{"compound": "Li4SrN2", "space_group": "I41/amd", "method": "HSE06", "calculated least direct gap [eV]": 2.08}
{"compound": "IrCu3H6", "space_group": "P-31c", "method": "HSE06", "calculated least direct gap [eV]": 1.15}
{"compound": "Ba2PbZrO5", "space_group": "Imm2", "method": "HSE06", "calculated least direct gap [eV]": 4.22, "density [g/cm³]": 6.50}
{"compound": "RbAuSe", "space_group": "Cmcm", "method": "HSE06", "calculated least direct gap [eV]": 2.86, "density [g/cm³]": 5.79, "energy above competing phases [meV/atom]": -43}
{"compound": "Zn2BPS6", "space_group": "C2", "method": "HSEsol", "calculated least direct gap [eV]": 3.55, "density [g/cm³]": 3.17}
{"compound": "S2Br2 (sulfur monobromide)", "space_group": "Aea2", "method": "HSE06", "calculated least direct gap [eV]": 3.49}
{"compound": "ordered CuGa0.5Al0.5Se2", "space_group": "P-42c", "method": "HSE06", "calculated least direct gap [eV]": 1.64}
{"compound": "LiCuCl2", "space_group": "C2/m", "method": "HSE06", "calculated least direct gap [eV]": 5.11}
{"compound": "Mg5As2O10", "space_group": "P-1", "method": "PBE", "calculated least direct gap [eV]": 3.06}
{"compound": "KCuFe2O4", "space_group": "Pc", "method": "r²SCAN", "calculated least direct gap [eV]": 1.38}
{"compound": "K2AgTaS4", "space_group": "Fddd", "method": "HSEsol", "calculated least direct gap [eV]": 3.40, "calculated band gap with spin-orbit coupling [eV]": 3.38, "density [g/cm³]": 3.75, "energy above competing phases [meV/atom]": -2}
{"compound": "Zn3MoN4", "space_group": "I-42m", "method": "r2SCANh", "calculated least direct gap [eV]": 2.83, "density [g/cm³]": 6.01, "energy above competing phases [meV/atom]": 14}
{"compound": "otavite (cadmium(II) carbonate)", "space_group": "R-3c", "method": "HSE06", "calculated least direct gap [eV]": 5.63}
{"compound": "NaMnCl4", "space_group": "P21/c", "method": "r2SCAN+U", "calculated least direct gap [eV]": 1.44}
{"compound": "LuY2O4I", "space_group": "Amm2", "method": "HSE06", "calculated least direct gap [eV]": 5.58, "density [g/cm³]": 6.47, "energy above competing phases [meV/atom]": 35}
{"compound": "CuTaS2", "space_group": "Pnma", "method": "HSE06", "calculated least direct gap [eV]": 1.20, "calculated band gap with spin-orbit coupling [eV]": 0.19}
{"compound": "Cs4BSe2I3", "space_group": "C2/m", "method": "HSE06", "calculated least direct gap [eV]": 4.54}
{"compound": "Rb4BaU3O12", "space_group": "Fmm2", "system": "no spin", "method": "r2SCAN+rVV10", "calculated least direct gap [eV]": 2.19}
{"compound": "RbLiZnS2", "space_group": "I-4m2", "method": "PBE", "calculated least direct gap [eV]": 2.44}
{"compound": "CaMnN2", "space_group": "R-3m", "method": "r²SCAN", "calculated least direct gap [eV]": 1.52}
{"compound": "Tl2CaO2", "space_group": "R-3m", "method": "r²SCAN", "calculated least direct gap [eV]": 2.09}
{"compound": "VO", "space_group": "P-6m2", "method": "r2SCAN+U", "calculated least direct gap [eV]": 1.02}
{"compound": "Ag2GeS3", "space_group": "Cmc21", "method": "HSE06", "calculated least direct gap [eV]": 1.86, "density [g/cm³]": 4.69, "experiment": "smallest direct gap = 2.13 eV (powder, UV-vis diffuse reflectance), density = 4.828 g/cm³ (orthorhombic, calculated from lattice parameters, X-ray)"}
{"compound": "MgIBr", "space_group": "I4122", "method": "r²SCAN", "calculated least direct gap [eV]": 3.98}
{"compound": "TlSr2CoO5", "space_group": "P4/mmm", "method": "r2SCAN+U", "calculated least direct gap [eV]": 0.27}
{"compound": "BeMnSiO4", "space_group": "Pc", "method": "r2SCAN+U", "calculated least direct gap [eV]": 4.25}
{"compound": "BaPb2MgF8", "space_group": "P4/mmm", "method": "HSE06", "calculated least direct gap [eV]": 6.23, "density [g/cm³]": 6.64, "energy above competing phases [meV/atom]": 58}
{"compound": "AgRhS2", "space_group": "R-3m", "method": "PBE", "calculated least direct gap [eV]": 0.92}
{"compound": "L-antimony(III) oxide fluoride", "method": "r2SCAN+rVV10", "calculated least direct gap [eV]": 3.70}
{"compound": "CsKSe", "space_group": "F-43m", "method": "HSE06", "calculated least direct gap [eV]": 3.18}
{"compound": "MgAl3SiN5", "space_group": "P1", "method": "HSE06", "calculated least direct gap [eV]": 5.69}
{"compound": "SrSiTeO6", "space_group": "P-31c", "method": "HSE06", "calculated least direct gap [eV]": 5.57}